DFT results

formula; space group; case; method; remark; result; observed
Ni₂Pd₄Fe₃Si₃; P3̄m1; -; PBE; -; atomic volume 13.1 Å^3/atom; -
Na2S; Fm-3m; -; PBE+D3(BJ); -; calculated smallest valence-to-conduction band gap at the same k-point 2.631 eV; -
Y₂OTe₂; P6̄m2; -; PBE; -; "directional harmonic mean hole mass ⟨1/m_h*⟩⁻¹ 0.565 m0; arithmetic mean of the Voigt and Reuss shear moduli 21.05 GPa; E_Hill 56.43 GPa; elastic constant C11 96.71 GPa; elastic constant C12 50.56 GPa"; -
GaAuSi; F4̄3m; -; PBE; -; lowest zone-center optical phonon frequency (negative if imaginary) 80.88 cm⁻¹; -
Zr₂SnCGe₂; I4̄m2; -; LDA; doubtful; density of states within about 0.2 eV of the Fermi energy 0.435 states/eV per atom; -
SnGe₂SiO₈; C2/m; -; PBE+D3(BJ); -; conduction-band effective mass 0.25 m0; -
FeOCl; -; nanosheet; PBEsol; not the ground state; magnetic moment per atom 1.33 μ_B/atom; -
PbMgPAs; R3m; -; PET-MAD-S 1.6 (machine-learned potential); -; enthalpy of formation -0.17 eV atom⁻¹; -
In4NP2Sb; P-4m2; -; PBEsol; doubtful; density of states within about 0.2 eV of the Fermi energy 0.083 states/eV per atom; -
SiGe; R3̄m; -; PBE; -; atomic volume 22.0 Å^3/atom; -
Ni2GeSi; Pmc21; -3.6% uniaxial strain along [100]; PBEsol; -; "a-axis length 3.297 angstrom; cell length b 5.701 angstrom; lattice constant c 5.286 angstrom; theoretical density 7.290 g/cc; average distance from each atom to its closest neighbor 2.292 angstrom; min. Si–1NN distance 2.268 angstrom"; -
SnNbSr₂O₆; P4/mmm; -; LDA; -; density of states within about 0.2 eV of the Fermi energy 0.337 states/eV per atom; -
AuPd₆Mg; P4/mmm; +1.5% biaxial strain in the (110) plane; PBEsol; -; "density of states within about 0.2 eV of the Fermi energy 1.047 states/eV per atom; strain energy 5.380 meV per atom; average in-plane stress (tensile positive) 3.846 GPa"; -
WSSe; -; nanosheet, +0.8% biaxial strain in its plane; LAK; doubtful; E_vac − E_CBM 3.62 eV; -
Sn₃SiO₈; Cmmm; Pmmm order with 50% unlike pairs; rigid-ion Morse (force field); -; atomic volume 11.0 Å^3/atom; -
HgMgCa₂N₂I₂; Cmm2; -; PBEsol; -; atomic volume 25.7 Å^3/atom; -
NbAlBa₂O₆; P4/mmm; -; PBEsol; without LO-TO splitting; highest phonon wavenumber at q = 0 (without LO–TO splitting) 684 cm⁻¹; -
In₅PAs₂Sb₂; R3m; -; r2SCAN; -; atomic volume 30.5 Å^3/atom; -
Si₈C₇Ge; P3m1; -; r2SCAN; -; calculated E_g 0.00 eV; -
Zn₂HgMgO₄; Pm; -; PBEsol; -; "theoretical density 6.641 g/cc; average distance from each atom to its closest neighbor 1.998 angstrom; a-axis length 5.425 angstrom; cell length b 3.294 angstrom; lattice constant c 5.872 angstrom; ∠(a, c) of the conventional cell 90.85 degrees"; -
SbSe₃; P4/mmm; -; PBE+D3(BJ); -; lowest zone-center optical phonon frequency (negative if imaginary) 39.47 cm⁻¹; -
InTe; -; nanosheet, -1% biaxial strain in its plane; PBE; -; "average distance from each atom to its closest neighbor 2.845 angstrom; thickness excluding van der Waals radii 5.644 angstrom; min. Te–1NN distance 2.872 angstrom; d_max from Te to its first coordination shell 2.872 angstrom"; -
MgZn7O8; Pm; -0.8% biaxial strain in the (010) plane; PBE; -; "d_max from O to its first coordination shell 2.012 angstrom; out-of-plane strain normal to (010) 0.853 %"; -
HfTiCN; P4/mmm; -2% biaxial strain in the (001) plane; PBEsol; without LO-TO splitting; highest phonon wavenumber at q = 0 (without LO–TO splitting) 628 cm⁻¹; -
VWS₂Se₂; P6̄m2; -; LDA; -; magnetic moment per atom 0.00 μ_B/atom; -
ZrTiGe₂; Cmmm; at 5 GPa; PBE; -; density of states within about 0.2 eV of the Fermi energy 0.504 states/eV per atom; -
Nb₂TaN₃; P6̄m2; +2% uniaxial strain along [11-20], other dimensions held; PBEsol; -; "density of states within about 0.2 eV of the Fermi energy 0.091 states/eV per atom; strain energy 7.615 meV per atom; longitudinal stress in uniaxial tension (+) or compression (−) 11.64 GPa"; -
HfSi; P6₃/mmc; at 6 GPa; LAK; doubtful: the k-mesh, or the interpolation on it, may be too coarse; "density of states within about 0.2 eV of the Fermi energy 0.264 states/eV per atom; average v_F 5.727 10⁵ m/s"; -
InNbCGe; R3m; -; PET-MAD-S 1.6 (machine-learned potential); doubtful: it relaxed to a cell whose proportions differ from the given one's by over 8%; atomic volume 19.3 Å^3/atom; -
anatase TiO₂; -; -; PBEsol; without LO-TO splitting; highest phonon wavenumber at q = 0 (without LO–TO splitting) 622 cm⁻¹; highest zone-centre phonon 639 cm⁻¹ (anatase, powder, Raman)
Ca₂H₃AsO₆; P6̄2m; -; PBEsol; -; atomic volume 10.7 Å^3/atom; -
Sr2Mn2O5; Pbam; +1.5% biaxial strain in the (010) plane, other dimensions held; PBEsol; not the ground state; magnetic moment per atom 0.89 μ_B/atom; -